MACE-MPA-0 (machine-learned potential) gives GeSi2C2Sn (Imm2, #44) (remark: doubtful: it relaxed to a cell whose proportions differ from the given one's by over 8%) a minimum optical phonon frequency ω_min at the Γ point (imaginary modes negative) of 76.26 cm^-1. r2SCAN gives tetragonal SiS2 (I-42d) a minimum optical phonon frequency ω_min at the Γ point (imaginary modes negative) of 124.2 cm^-1. CHGNet 0.3.0 (machine-learned potential) gives ordered ZnSe0.5S0.5 (P-4m2, #115) a minimum optical phonon frequency ω_min at the Γ point (imaginary modes negative) of 94.45 cm^-1. GFN1-xTB (tight binding) predicts that alpha-Sn (Fd-3m) (+0.75% biaxial strain in the (001) plane) has a minimum optical phonon frequency ω_min at the Γ point (imaginary modes negative) of 210.9 cm^-1. PET-OMAD-S (machine-learned potential) gives KNbH3 (Pm-3m) (+2% biaxial strain in the (111) plane, other dimensions held) a minimum optical phonon frequency ω_min at the Γ point (imaginary modes negative) of 84.18 cm^-1. PBEsol gives aluminium niobate (AlNbO4) (Pnc2, #30) (-2.25% biaxial strain in (100), no Poisson relaxation) a minimum optical phonon frequency ω_min at the Γ point (imaginary modes negative) of 132.8 cm^-1. SevenNet-l3i5 (machine-learned potential) gives CdZnAl4O8 (F-43m, #216) a minimum optical phonon frequency ω_min at the Γ point (imaginary modes negative) of 151.4 cm^-1. MACE-MPA-0 (machine-learned potential) predicts that Na2AuNbO4 (P-6m2) has a minimum optical phonon frequency ω_min at the Γ point (imaginary modes negative) of -102.7 cm^-1. PBEsol gives InGaPAs (P3m1) (at 3 GPa) a minimum optical phonon frequency ω_min at the Γ point (imaginary modes negative) of 39.26 cm^-1. PBEsol gives Ga4PAs2Sb (Pmm2, #25) a minimum optical phonon frequency ω_min at the Γ point (imaginary modes negative) of 53.22 cm^-1. PET-OMat-S (machine-learned potential) predicts that zinc-blende gallium(III) phosphide (F-43m, #216) (-3% biaxial strain in (001), no Poisson relaxation) has a minimum optical phonon frequency ω_min at the Γ point (imaginary modes negative) of 369.6 cm^-1. PBEsol predicts that Y2Sc5AlN8 (P4/mmm) has a minimum optical phonon frequency ω_min at the Γ point (imaginary modes negative) of -223.1 cm^-1. PBE predicts that K2CaC2O6 (R-3m) has a minimum optical phonon frequency ω_min at the Γ point (imaginary modes negative) of 53.01 cm^-1, an average electronic part of the relative permittivity of 2.519, a directionally averaged long-wavelength refractive index of 1.587 and a Δn (ne − no) of -0.177. When it is measured, the refractive index is 1.605 (at 589 nm, in the basal plane). LDA predicts that MoSeTe (P-6m2) has a minimum optical phonon frequency ω_min at the Γ point (imaginary modes negative) of 29.97 cm^-1. PBEsol predicts that RuRhNiAl (F-43m, #216) has a minimum optical phonon frequency ω_min at the Γ point (imaginary modes negative) of 166.4 cm^-1. PET-OMAD-S (machine-learned potential) gives SrScB4C4 (P4/m) a minimum optical phonon frequency ω_min at the Γ point (imaginary modes negative) of 119.5 cm^-1. PBEsol gives Ni2Zn2PAs (P4mm, #99) a minimum optical phonon frequency ω_min at the Γ point (imaginary modes negative) of 93.71 cm^-1. PBEsol gives ordered Sn0.5Si0.5O2 (Cmmm, #65) (shear strain of +4.5% between the [001] and [010] directions) a minimum optical phonon frequency ω_min at the Γ point (imaginary modes negative) of 134.5 cm^-1, an average electronic part of the relative permittivity of 4.086 and a directionally averaged long-wavelength refractive index of 2.021. PET-OMat-S (machine-learned potential) predicts that wurtzite cadmium(II) selenide (+1% [0001] uniaxial strain) has a minimum optical phonon frequency ω_min at the Γ point (imaginary modes negative) of 37.62 cm^-1. LDA predicts that KMgSb (P4/nmm, #129) ((001) plane strained biaxially by -2%) (remark: doubtful) has a minimum optical phonon frequency ω_min at the Γ point (imaginary modes negative) of 77.29 cm^-1. PET-OMat-S (machine-learned potential) predicts that RePdAgIn (F-43m) (at 4 GPa) has a minimum optical phonon frequency ω_min at the Γ point (imaginary modes negative) of 100.2 cm^-1. r2SCAN predicts that hcp cadmium metal (P63/mmc, #194) has a minimum optical phonon frequency ω_min at the Γ point (imaginary modes negative) of 35.24 cm^-1. PBE predicts that rosiaite-type strontium metaantimonate ((0001) plane strained biaxially by -1.2%) has a minimum optical phonon frequency ω_min at the Γ point (imaginary modes negative) of 118.9 cm^-1, an average electronic part of the relative permittivity of 3.413, a directionally averaged long-wavelength refractive index of 1.847 and a Δn (ne − no) of -0.176. PBE+D3(BJ) gives WZ gallium(III) arsenide ((0001) plane strained biaxially by -1.2%) a minimum optical phonon frequency ω_min at the Γ point (imaginary modes negative) of 51.55 cm^-1.